First-principles data

Compound  Space group  Method  Remark  Theoretical energy gap [eV]  experiment
monoclinic NaHoF4  C2/c, monoclinic  r2SCAN0  4f levels left out  10.8  -
monoclinic In2Te3Se2  Cm, monoclinic  HSE06  -  1.9  -
monoclinic Na2PdC4  C2/m, monoclinic  HSE06  -  2.6  -
orthorhombic Ba2SrPbTe4  Pmma, orthorhombic  r2SCAN+rVV10  -  1.9  -
rhombohedral PbHfO3  R3c, rhombohedral  HSE06  -  4.1  PbHfO3 (perovskite, Pbam): band gap 3.4 eV (optical measurement)
orthorhombic VF2  Pbca, orthorhombic  HSE06  -  4.0  -
alpha-As2Te3  C2/m  HSE06  -  0.8  band gap 0.43 eV
hexagonal K4Pt3S5  P6_3/mcm, hexagonal  HSE06  -  2.6  -
triclinic Cs4CuTa3F22  P-1, triclinic  r2SCAN+rVV10  -  2.2  -
tetragonal Ho8Bi3O8Te  P4/mmm, tetragonal  r2SCAN  4f levels left out  0.0  -
tetragonal MgAl2Se4  I-4, tetragonal  DD-r2SCANH with spin-orbit coupling  -  4.4  -
PbAs2O6  P-31m  DD-r2SCANH with spin-orbit coupling  -  4.6  -
hexagonal LaTa3O6  P6_322, hexagonal  HSE06  -  2.1  -
rhombohedral K8Bi3Ta5O24  R3, rhombohedral  HSE06  -  3.2  -
tetragonal LaAsO4  I4_1/amd, tetragonal  HSE06  -  6.1  -
trigonal ordered Mg0.2Zn0.8O  P3m1, trigonal  HSE06  -  2.7  Mg0.2Zn0.8O (wurtzite, P63mc): band gap 3.58 eV (film, 300 K, UV-Vis transmittance and reflectance)